At the CHGNet 0.3.0+D3(BJ) (machine-learned potential) level, C7H4Cl2O [P2_1] shows a volume of 12 Å³/atom. As measured, it has a volume of 12.56 Å³/atom (120 K, diffraction).